Calculated properties

When Ti5Ta in P-62m (+1.2% uniaxial strain along [0001]) is calculated with DFT (PBEsol), the V/N is 17 Å³/atom. We ran HSE06 hybrid DFT on La3Cd2Sn4 in C2/m and found that its V/N is 29 Å³/atom. When Cu3AsS3Se in Aem2 is calculated with r2SCAN meta-GGA, the V/N is 19 Å³/atom. As measured, unstrained Ni2CuSn (Fm-3m) has a volume of 13.05 Å³/atom (diffraction). When Heusler Ni2CuSn (+3% strain applied along the [110] axis) is calculated with SOGGA11, the V/N is 14 Å³/atom. When TiCl2 (titanium dichloride) in Fmm2 is calculated with r²SCAN+D3(BJ), the V/N is 19 Å³/atom. We ran PET-OMat-S (machine-learned potential) on MgAg2SnTe3Se in Ama2 and found that its V/N is 33 Å³/atom. We ran r2SCAN meta-GGA on Ti2PdNiSi4 in Pm (-3.6% uniaxial strain along [010]) and found that its V/N is 14 Å³/atom. We ran DFT (PBEsol) on NbMn3Ga2C2 in P3m1 (non-spin-polarized) and found that its V/N is 11 Å³/atom. When CoIn2TiO6 in R3 (ε_biax = +0.75% in the (0001) plane) is calculated with DFT (PBEsol), the V/N is 11 Å³/atom. When TaRhCoZn in I-4m2 is calculated with r2SCAN meta-GGA, the V/N is 14 Å³/atom. As measured, unstrained Sr3V2O8 (R-3m) has a volume of 14.10 Å³/atom (diffraction). We ran PET-OMAD-S+D3(BJ) (machine-learned potential) on Sr3V2O8 in C2 (-1.6% biaxial strain in the (001) plane) and found that its V/N is 13 Å³/atom. We ran MACE-MPA-0 (machine-learned potential) on BaLaZnNbO6 in P1 and found that its V/N is 14 Å³/atom. When Na2Ga2GeSn in P-6m2 is calculated with r²SCAN+SOC, the V/N is 21 Å³/atom. We ran r2SCAN meta-GGA on MgSn2As2 in R-3m and found that its V/N is 24 Å³/atom. We ran revTPSS on WRu2Pt in Amm2 (ε_biax = -1% in the (001) plane) and found that its V/N is 14 Å³/atom. When Ni4V2Ge5 in Ibam (+2% strain applied along the [100] axis) is calculated with DFT (PBEsol), the V/N is 14 Å³/atom. When C2H8CdI2N4O2 in P21/c is calculated with r²SCAN+D3(BJ), the V/N is 14 Å³/atom. When Nb4CdC2As in P-6m2 is calculated with BEEF-vdW, the V/N is 15 Å³/atom. When ordered In0.5Sc0.5N in P-6m2 is calculated with r2SCAN meta-GGA, the V/N is 14 Å³/atom. When DyPd5Ge2 in Immm is calculated with PET-OMat-S (machine-learned potential), the V/N is 17 Å³/atom. Experimentally, C7H7Cl2CuN7 (P-1) at ambient pressure has a volume of 12.40 Å³/atom (173 K, diffraction). When C7H7Cl2CuN7 in P-1 (at a pressure of 1.5 GPa) is calculated with r²SCAN+D3(BJ), the V/N is 11 Å³/atom. When Ba3RhC3N3 in P63/m (at a pressure of 8 GPa) is calculated with CHGNet 0.3.0 (machine-learned potential), the V/N is 18 Å³/atom. We ran PET-MAD-S 1.6 (machine-learned potential) on ordered Zr0.5Ti1.5B in P-1 (ε_biax = -1.5% in the (100) plane) and found that its V/N is 14 Å³/atom. As measured, C5H5NO3S (P21/c) at ambient pressure has a volume of 10.26 Å³/atom (298 K, diffraction). When C5H5NO3S in P21/c (at a pressure of 1.5 GPa) is calculated with HSE06+D3, the V/N is 9 Å³/atom.